Benchmark for KCoAu3(CN)6 (P312)

Volume. Calculations give 18.34 Å³/atom with r2SCAN. Measurements give 18.54 Å³/atom (diffraction).

Density. Calculations give 4.5 g/cm³ with r2SCAN. Measurements give 4.48 g/cm³ (trigonal, single crystal, measured density).